formula & space group & case & theory & remark & result \\
\hline
AgZn3InS5 & #1 & Na in an interstitial position & the study of a defect (r2SCAN, against HSE06's band edges) & - & defect formation energy at mid-gap under the most favorable growth conditions 1.18 eV; ΔE_f of the interstitial (E_F at mid-gap, μ of the pure element) -0.94 eV \\
V3Zn & #223 & - & DFT-r2SCAN & - & density ρ 6.57 g/cm³; signed distance to the hull of all other phases (positive above) 27 meV/atom; atomisation energy per atom 3.89 eV atom⁻¹; density of states at the Fermi energy 1.12 per eV per atom \\
Hg24Cd7MnSe32 & #8 & - & r2SCAN+rVV10 & - & elastic shear modulus 12 GPa; Young modulus 34 GPa \\
BaZnO2 & #63 & - & a hybrid's calculation of manganese's light (HSE06 ΔSCF on r2SCAN+U's structure, scaled to measurement) & - & photon energy of Mn(II) emission 2.119 eV \\
Be7FeAl8Si8N24 & #1 & - & DFT-r2SCAN & - & V/N 9.2 Å3/atom \\
Y7CdZr8N16 & #2 & - & DFT-r2SCAN & - & magnetic moment 0.00 μ_B/atom \\
γ-Ca2GeO4 & - & (100) surface plane, atoms: as cut & band alignment in G0W0 (on r2SCAN's bands) & - & G0W0 ionization potential 5.61 eV; electron affinity χ at the G_0W_0 level -0.93 eV \\
FeZr31N32 & #221 & - & DFT-r2SCAN & the magnetic order is undecided & maximum atomic magnetic moment μ_max 3.30 μB; saturation magnetisation μ_0M_s 0.00 T; magnitude of the spin polarization at the Fermi level 0.00 % \\
Sm3Mg7Ga4 & C2/m & - & DFT-r2SCAN & - & density ρ 4.75 g/cm³; signed distance to the hull of all other phases (positive above) 20 meV/atom; density of states at the Fermi energy 0.40 per eV per atom \\
Sr6Y2Al4O15 & C2 & - & derived from HSE06, and from the study of self-trapping (r2SCAN, with the carrier's self-interaction removed), with any spin-orbit correction & - & calculated E_g (incl. any SOC shift) − STH level depth 3.32 eV \\
VNi15Ge4 & P4/mmm & (001) surface, no spin & DFT-r2SCAN & - & surface energy per unit area 2.16 J m⁻² \\
Ta2W3N6 & #193 & - & DFT-r2SCAN & - & formation energy from the elements -0.73 eV atom⁻¹ \\
BiCo2O6 & #162 & (0001) surface plane & DFT-r2SCAN & - & workfunction 5.03 eV \\
HfZr5C5 & #8 & - & r2SCAN, for its lowest face & - & surface energy 1.85 J m⁻²; Φ 3.45 eV \\
ThPdAl & P-62m & - & DFT-r2SCAN & - & density ρ 9.46 g/cm³; signed distance to the hull of all other phases (positive above) -60 meV/atom; atomisation energy per atom 5.37 eV atom⁻¹; density of states at the Fermi energy 0.45 per eV per atom \\
Ba2AlSi & Amm2 & (001) surface & DFT-r2SCAN & - & surface energy per unit area 0.29 J m⁻² \\
ZnIn2GeN4 & #121 & Cd in an interstitial position & DFT-r2SCAN & with one Zn atom pushed out of its site & V(host + one Cd atom) − V(host) 32.3 Å^3 \\
NaCl-type BaTe & - & - & DFT-HSE06 & - & calculated minimum vertical gap between the valence and conduction bands 2.71 eV \\
TiTaSe & #129 & - & vdW-DF-cx & - & formation energy from the elements -0.48 eV atom⁻¹ \\
antiperovskite Ce3AlN & Pm-3m & (221) surface & DFT-r2SCAN & - & workfunction 2.90 eV \\
Ca8Y7Bi8MoSe32 & #12 & - & HSEsol & the magnetic order is undecided & maximum atomic magnetic moment μ_max 2.14 μB; saturation magnetisation μ_0M_s 0.02 T \\
V4Ni2P3 & #38 & - & DFT-r2SCAN & - & bulk modulus B 193 GPa \\
TaRu2 & #62 & (110) surface plane & DFT-r2SCAN & - & workfunction 4.21 eV \\
Cu3MgFe2O8 & #12 & - & r2SCAN+U & - & formation energy from the elements -1.22 eV atom⁻¹ \\
Ti5Al2C3 MAX phase & - & - & DFT-PBEsol & - & density ρ 4.24 g/cm³; signed distance to the hull of all other phases (positive above) 0 meV/atom; density of states at the Fermi energy 0.32 per eV per atom \\
TiNiSi-type TiPtGe & - & - & DFT-r2SCAN & - & magnetic moment 0.00 μ_B/atom \\
Sc3Ge2 & #127 & B in an interstitial position & DFT-r2SCAN & with a doubt in its output & interstitial boron binding energy -0.18 eV \\
ThFeAl4 & #51 & - & DFT-r2SCAN & - & bulk modulus B 97 GPa \\
Nb2Co3Ga & #194 & - & DFT-r2SCAN & - & V/N 13.7 Å3/atom \\
CaZrN2 & #166 & (10-14) surface plane & DFT-r2SCAN & - & ionization energy 3.44 eV \\
Dy11S16 & P21212 & (010) surface & the study of a molecule's splitting in DFT (r2SCAN, on a path from the gas that only a learned potential relaxed) & on (010) & r2SCAN E_act for surface dissociation of H2 (gas-phase initial state) 0 eV \\
LiPN2 & I-42d & - & r2SCAN+rVV10 & - & magnetic moment 0.00 μ_B/atom \\